DFT results

ScBN2 (R-3m)
functional: HSE06
calculated lowest direct bandgap: 4.26 eV

potassium chromium silver arsenide K4CrAgAs3 (P2_1/m)
functional: r2SCAN+rVV10
calculated lowest direct bandgap: 1.03 eV

Na3O(NO2) (Amm2)
functional: HSE06
calculated lowest direct bandgap: 2.64 eV

PH3 (P213)
functional: HSE06
calculated lowest direct bandgap: 5.47 eV

Mn2CoH4Cl (I4mm)
functional: r2SCAN+rVV10
calculated lowest direct bandgap: 1.27 eV

M-YTaO4
functional: HSE06
calculated lowest direct bandgap: 5.91 eV
experiment: band gap = 5.0 eV (transmittance)

lithium calcium magnesium oxide Li2Ca2MgO4 (R-3m)
functional: r2SCAN
calculated lowest direct bandgap: 5.42 eV

cesium thallium oxide CsTlO2 (R3m)
functional: HSE06
calculated lowest direct bandgap: 2.25 eV

BaAl2Se2S2 (C2)
functional: HSE06
calculated lowest direct bandgap: 4.47 eV
density ρ: 3.57 g/cm3

thallium lutetium sulfide TlLuS2 (R-3m)
functional: HSE06+D3
calculated lowest direct bandgap: 3.19 eV
density ρ: 7.65 g/cm3
energy relative to competing phases: -41 meV/atom

mercury palladium fluoride HgPdF4 (I4/mcm)
functional: HSE06
calculated lowest direct bandgap: 2.25 eV

Bi2GeTeO8 (P-1)
functional: HSE06
calculated lowest direct bandgap: 4.22 eV